Comparing methods with experiment: lattice constant a

### Pb2MnO4 (P-421c)
| source | value | notes |
|---|---|---|
| PBE0 | 12.92 Å | calculated |
| rVV10 | 12.95 Å | calculated |
| DFT-PBE | 13.06 Å | calculated |
| DFT-r2SCAN | 12.89 Å | calculated |
| r2SCAN+U | 12.91 Å | calculated |
| DFT-PBEsol | 12.76 Å | calculated |
| DFT-HSE06 | 12.93 Å | calculated |
| optB88-vdW | 12.89 Å | calculated |
| lab | 12.773 Å | diffraction |

### hexagonal WO3 (P63/mcm)
| source | value | notes |
|---|---|---|
| DFT-r2SCAN | 7.451 Å | calculated |
| lab | 7.324 Å | powder X-ray diffraction |

### CsBC4N4 (I41/a)
| source | value | notes |
|---|---|---|
| DFT-r2SCAN | 7.35 Å | calculated |
| lab | 7.3 Å | X-ray diffraction |

### LiScO2 (I41/amd)
| source | value | notes |
|---|---|---|
| DFT-PBEsol | 4.176 Å | calculated |
| DFT-r2SCAN | 4.192 Å | calculated |
| lab | 4.182 Å | powder |
| lab | 4.179 Å | tetragonal, Rietveld refinement |
| lab | 4.187 Å | powder X-ray diffraction |

### LaNi5In (P63/mmc)
| source | value | notes |
|---|---|---|
| DFT-PBE | 4.945 Å | calculated |
| lab | 4.957 Å | single crystal, single-crystal X-ray diffraction |

### PbFCl-type NdOCl
| source | value | notes |
|---|---|---|
| DFT-PBEsol | 3.957 Å | calculated |
| lab | 4.024 Å | 295 K, powder X-ray diffraction |
| lab | 4.025 Å | PbFCl type, 298 K |
| lab | 4.018 Å | PbFCl type |
| lab | 4.025 Å | - |

### MgCePd (P-62m)
| source | value | notes |
|---|---|---|
| DFT-PBEsol | 7.487 Å | calculated |
| lab | 7.673 Å | X-ray diffraction |
| lab | 7.651 Å | - |

### GdCoSi (P4/nmm)
| source | value | notes |
|---|---|---|
| DFT-PBEsol | 3.901 Å | calculated |
| lab | 3.975 Å | powder X-ray diffraction |

### RaS (Fm-3m)
| source | value | notes |
|---|---|---|
| DFT-r2SCAN | 6.622 Å | calculated |
| lab | 6.575 Å | - |

### Hf4N3 (R-3m)
| source | value | notes |
|---|---|---|
| DFT-r2SCAN | 3.203 Å | calculated |
| lab | 3.214 Å | ζ, X-ray powder diffraction |

### Dion–Jacobson RbLaTa2O7
| source | value | notes |
|---|---|---|
| DFT-r2SCAN | 3.881 Å | calculated |
| DFT-PBEsol | 3.874 Å | calculated |
| lab | 3.881 Å | powder X-ray diffraction |

### Eu4As2O (I4/mmm)
| source | value | notes |
|---|---|---|
| DFT-PBEsol | 4.653 Å | calculated |
| lab | 4.792 Å | diffraction |